First-principles data

[HSE06] rhombohedral Ba3Sb2O8 [R-3m]: formation energy per atom = -2.16 eV/atom
[r2SCAN+U] rhombohedral Mn2InUO6 [R3]: volume per atom = 12.9 Å^3/atom
[r2SCAN+U] tetragonal Sr2YFe3O8 [P4/mmm]: calculated VBM–CBM gap = 1.55 eV
[r2SCAN+rVV10] trigonal AuSbS3 [P31m]: formation energy per atom = -0.08 eV/atom
[r2SCAN] triclinic Cu3GaO3 [P1]: formation energy per atom = -1.03 eV/atom
[r2SCAN] tetragonal Fe3Pt4Cu [P4/mmm]: bulk modulus B = 218 GPa
[r2SCAN+U] monoclinic Ni2SiO5 [Pm]: ρ = 4.05 g/cm^3, E_compound − E_competing phases = 33 meV/atom
[r2SCAN+rVV10] Ag2CuPO4 [P21/m]: magnetization M = 0.00 μB per atom
[r2SCAN] monoclinic AuAlTeO6 [P2/m], NSP calculation: ρ = 6.46 g/cm^3, crystal binding energy relative to isolated atoms = 4.30 eV/atom
[r2SCAN] Nb2HgZn2Al2Si2 [P21/m]: ρ = 7.07 g/cm^3, E_compound − E_competing phases = 72 meV/atom, crystal binding energy relative to isolated atoms = 3.93 eV/atom, electronic density of states at the Fermi level N(E_F) = 0.24 per eV per atom
[r2SCAN] tetragonal PdB3 [P4/mmm]: volume per atom = 10.0 Å^3/atom
[r2SCAN] Fe4Rh3Pd [P4/nmm]: calculated VBM–CBM gap = 0.00 eV
[r2SCAN] antifluorite diiridium phosphide(110) surface: work function φ = 5.02 eV
[r2SCAN] orthorhombic Cr2Mn4GeSiC2 [Amm2]: shear modulus of elasticity = 98 GPa, tensile modulus = 237 GPa
[HSE06] Y2ZnRuO6 [P21/m]: calculated VBM–CBM gap = 1.68 eV
[r2SCAN] monoclinic K5HfO3N [P2_1/c]: volume per atom = 31.9 Å^3/atom
[r2SCAN] orthorhombic Ba2CoAs2 [Ibam]: formation energy per atom = -0.93 eV/atom
[r2SCAN+rVV10] rhombohedral Ag4CoS3 [R-3]: volume per atom = 17.0 Å^3/atom
[r2SCAN+U] trigonal Al2WO6 [P-31m]: ρ = 6.62 g/cm^3, E_compound − E_competing phases = 27 meV/atom
[r2SCAN+rVV10] pyrite-type osmium diselenide: volume per atom = 17.6 Å^3/atom; vs experiment: volume = 17.52 Å³/atom (diffraction)
[r2SCAN+U+rVV10] triclinic FeRhO2(SO4) [P-1] (remark: the magnetic order is undecided): magnetization M = 0.01 μB per atom
[r2SCAN] GdSc3O6 [Pcca]: ρ = 5.04 g/cm^3, E_compound − E_competing phases = 40 meV/atom, crystal binding energy relative to isolated atoms = 7.10 eV/atom
[r2SCAN+rVV10] monoclinic Sb2SiS6 [C2]: magnetization M = 0.00 μB per atom
[PBEsol] MoFe3Al6Si2 [P4/nmm], (110) surface: work function φ = 4.50 eV
[r2SCAN] GdV [P21/c]: formation energy per atom = 0.06 eV/atom
[r2SCAN] VMnIn2 [P4mm]: magnetization M = 0.21 μB per atom
[r2SCAN] Li4Hg2O3 [P4/mmm], (101) surface: IP = 4.86 eV
[r2SCAN] rhombohedral TiV5Ga2 [R3m]: bulk modulus B = 141 GPa
[r2SCAN+U+rVV10] CuCoO(AsO4) [C2/m]: magnetization M = 0.00 μB per atom
[r2SCAN+U] monoclinic NaCoTaO4 [P2_1/c]: magnetization M = 0.00 μB per atom
[r2SCAN] Co2PdSb2 [Immm]: formation energy per atom = 0.10 eV/atom
[HSE06] Mn2SeS [P-6m2]: average altermagnetic splitting ⟨ΔE⟩ from HSE06 = 0.264 eV